Calculated properties

formula, space group, system, experiment, functional, volume per atom [Å3/atom]
SrCa3Se4, Cmmm, -, -, r²SCAN+rVV10, 27
Sn3GeSe4, P21, nonmagnetic calculation, -, r²SCAN+rVV10, 26
Be7Si7B2As16, P-4, -, -, hybrid DFT (HSE06), 18
1T-germanium ditelluride, -, -, -, r²SCAN+D4, 29
TiVO3, R-3, -, -, DFT (r2SCAN), 10
Gd2MnN3, Immm, -, -, DFT (r2SCAN), 13
FeGe16Si6O44(PO4), C2, -, -, DFT (r2SCAN), 13
ZrPdHg, Pnma, -, -, DFT (r2SCAN), 19
ZnBe2S3, Fdd2, -, -, hybrid DFT (HSE06), 16
Hf2Zr2WC5, C2/m, -, -, DFT (r2SCAN), 12
Li4Cu6Mg2As4S13, I-42m, -, -, hybrid DFT (HSE06), 20
Na2DyTcO6, P21/c, -, -, DFT (r2SCAN), 12
PbBe3O4, Ama2, -, -, DFT (r2SCAN), 10
In8SeS5Cl6, Cm, -, -, r²SCAN+rVV10, 26
Lu2CrO6, P21/m, -, -, r²SCAN+U, 13
TcB6O12, P-1, -, -, r²SCAN+rVV10, 10
KCa6O6(O2), P21/m, -, -, DFT (r2SCAN), 14
magnesium titanate (MgTiO3), Ibca, -, MgTiO3 (R-3): volume 10.25 Å³/atom (diffraction), DFT (r2SCAN), 10
Sc6HfSe8, Fm-3m, -, -, DFT (r2SCAN), 21
Tm6Ni3Zn2, Imm2, -, -, DFT (r2SCAN), 21
Li7Co8AuC32O32, R3m, -, -, DFT (r2SCAN), 17
K7La5H2O10, C2/m, -, -, HSEsol, 18
TlTa2S4, Pmc21, -, -, DFT (r2SCAN), 23
Fe3Al8, C2/c, -, -, DFT (r2SCAN), 14
Hf4AlN2, Cmcm, -, -, r²SCAN+rVV10, 15
padmaite (BiPdSe), -, -, -, DFT (r2SCAN), 23
Ge3Si3AsN7, P31c, -, -, hybrid DFT (HSE06), 12
CdZnI4, P-3m1, -, -, r²SCAN+rVV10, 36
CuIn15O24, R-3, -, -, DFT (r2SCAN), 13
Hf3Sn7O20, P2/m, -, -, hybrid DFT (HSE06), 12
vanadium digermanide (VGe2), I4/mmm, -, -, DFT (r2SCAN), 14
silver sulfide (Ag2S), Pn-3m, -, Ag2S (P21/c): volume 18.90 Å³/atom (diffraction), r²SCAN+rVV10, 26